DFT results

Fe5Ga in Cmmm, -0.8% biaxial strain in the (001) plane by r2SCAN => N(E) within ~0.2 eV of EF 0.528 states/eV per atom, spin polarisation of the electronic states near the Fermi level -33.80 %, largest local spin magnetic moment μ_spin 2.809 μB, ΔE vs. the undeformed cell 0.674 meV per atom, mean in-plane stress (negative in compression) -1.173 GPa
Zr3MoN4 in Pmm2 by r2SCAN => room-temperature resistivity 58.4 micro-ohm cm
PbGe3 in P-4m2 by WC => ΔEf 0.18 eV atom⁻¹
In2AlGaTe4 in I-42m by WC => ΔEf -0.31 eV atom⁻¹
La2O2Te in I4/mmm by PET-OMAD-S (machine-learned potential) => V/N 21.2 A^3/atom [expt.: volume 22.13 Å³/atom (diffraction)]
L12 Ni3Ge, +1.6% uniaxial strain along [111] by PBEsol => minimum optical phonon frequency ω_min at the Γ point (imaginary modes negative) 160.5 1/cm
Pt6CdAg3 in Pm, +1.5% biaxial strain in the (010) plane by PBEsol => minimum optical phonon frequency ω_min at the Γ point (imaginary modes negative) 33.16 1/cm
BaIn3Sb in I4mm by r2SCAN => N(E) within ~0.4 eV of EF 0.410 states/eV per atom, highest zone-center phonon frequency of the computed cell 149.0 1/cm